Simulation summary

| Compound | Symmetry | Theory | Result | measured |
|---|---|---|---|---|
| Eu2ZnGe2OS6 | P-421m | vdW-DF3-opt2 | lattice parameter along the a axis 9.322 Å; lattice parameter c 6.091 Å | a = 9.397, c = 6.159 Å (powder XRD) |
| CsCl-type AgMg | - | vdW-DF3-opt2 | bulk modulus B0 69 GPa | bulk modulus = 68.6 GPa (beta', single crystal, 77 K, from single-crystal elastic constants) |